{"formula": "antifluorite magnesium plumbide", "xc": "r2SCAN", "cell volume per atom [Å^3/atom]": 27, "experiment": "volume = 26.38 Å³/atom (293 K, diffraction)"}
{"formula": "Pa₃CeN₄", "sg": "Cmmm", "xc": "r2SCAN", "cell volume per atom [Å^3/atom]": 15}
{"formula": "Sr3CaZn", "sg": "C2/m", "xc": "r2SCAN", "cell volume per atom [Å^3/atom]": 46}
{"formula": "CaPd2Ga3", "sg": "P6/mmm", "xc": "r2SCAN", "cell volume per atom [Å^3/atom]": 18}
{"formula": "Au₆Ag₂Pt", "sg": "C2/m", "xc": "r2SCAN", "cell volume per atom [Å^3/atom]": 17}
{"formula": "AuScY₂O", "sg": "P4/mmm", "xc": "r2SCAN", "cell volume per atom [Å^3/atom]": 19}
{"formula": "ZnLiCsCl₄", "sg": "P2₁/m", "xc": "r2SCAN+rVV10", "cell volume per atom [Å^3/atom]": 26}
{"formula": "NpLiCsBr₅", "sg": "C2/c", "xc": "r2SCAN+U", "cell volume per atom [Å^3/atom]": 39}
{"formula": "Hg₄Li₃RbBr₁₂", "sg": "R32", "xc": "r2SCAN+rVV10", "cell volume per atom [Å^3/atom]": 32}
{"formula": "HfCo₂Ge", "sg": "Cmcm", "xc": "r2SCAN", "cell volume per atom [Å^3/atom]": 14}
{"formula": "Al₂Y₄S", "sg": "C2/m", "xc": "r2SCAN", "cell volume per atom [Å^3/atom]": 26}
{"formula": "AlLi₂H₅", "sg": "Cmcm", "xc": "r2SCAN", "cell volume per atom [Å^3/atom]": 9}